| Compound | Symmetry | System | Functional | Remark | Calculated lowest direct band-gap energy E_dir [eV] | measured |
|---|---|---|---|---|---|---|
| MgHg₄Te₅ | I4̄m2 | - | GGA-PBE | doubtful: the gap is so narrow that the bands may be crossed or inverted | 0.062 | - |
| Hg2SeTe | P3m1 | (11-20) surface, 6.6 Å film | GGA-PBEsol | - | 1.097 | - |
| HfSnS₄ | Imma | - | GGA-PBEsol | - | 0.255 | - |
| alpha-cristobalite SiO2 | P43212 | - | HSE06@PBE | - | 7.263 | SiO2 (P42/mnm): optical gap 8.75 eV (single crystal, 290 K, optical absorption threshold) |
| AlHfN₂F | P6̄m2 | - | GGA-PBE | - | 1.928 | - |
| SnGe₂SeTe₂ | P3m1 | - | LDA | - | 0.366 | - |
| (010)-oriented AlInGa₄As₆ surface | Cm | 12.2 Å slab | HSE06@PBE | - | 1.751 | - |
| SnGeBi₄Te₈ | P1̄ | - | rVV10 | - | 0.411 | - |
| (100)-oriented LaSi₂NbO₈ surface | I4̄m2 | 10.4 Å slab | GGA-PBE | - | 2.438 | - |
| CsKBr2 | - | (11-20) film, about 7 Å thick, with Na for the outermost Cs | PBE0@PBE | - | 5.724 | - |
| (112̄0)-oriented MgZnS₂ surface | R3m | 3.9 Å slab | HSE06@PBE | - | 4.268 | - |
| rutile SnO2 | P42/mnm | (100) surface, 4.8 Å film | HSE06@PBE | - | 3.429 | bulk SnO2 (P42/mnm): band gap 3.6 eV (bulk) |
| (001)-oriented tetragonal gamma-lithium aluminum oxide surface | - | 7.8 Å slab | PBE+D3 | - | 3.816 | - |
| cristobalite-type germania | P4₁2₁2 | - | HSE06@PBE | - | 5.355 | GeO2 (rutile, P42/mnm): band gap 4.68 eV (10 K, optical absorption) |
| AlBN₂ | - | (112̄0)-cut slab, roughly 9 Å in thickness, a {110} face of the cubic parent, outermost nitrogen substituted with antimony | GGA-PBE | - | 1.220 | - |
| (112̄0)-oriented ilmenite sodium antimonate surface | - | 5.3 Å slab | GGA-PBEsol | - | 2.322 | bulk NaSbO3 (ilmenite, R-3): band gap 3.6 eV |
| InGaO3 | R-3 | - | PBE+D3(BJ) | - | 1.594 | InGaO3 (β-Ga2O3 type, C2/m): band gap 3.3 eV (approximate) |
| (112̄0)-oriented Al₂PAs surface | P3m1 | 5.9 Å slab | vdW-DF-C09 | - | 1.378 | - |
| (101̄0)-oriented hexagonal-diamond germanium surface | - | 13.9 Å layer with hydrogen surface passivation | GGA-PBEsol | - | 0.497 | - |
| BaSeO₃ (barium selenite) | P2₁/m | - | HSE06@PBE | - | 5.154 | - |
| InBAsP | Pmn2₁ | - | GGA-PBEsol | doubtful: the gap is so narrow that the bands may be crossed or inverted | 0.109 | - |
| alpha-MgH2 | P42/mnm | (001) surface, 6.0 Å film | HSE06@PBE | - | 5.138 | - |
| (100)-oriented CsCNS surface | Pnma | 4.1 Å slab | r²SCAN | - | 4.945 | - |
| MoSTe | Cm | two-dimensional structure, 1 ML | LDA | - | 1.230 | - |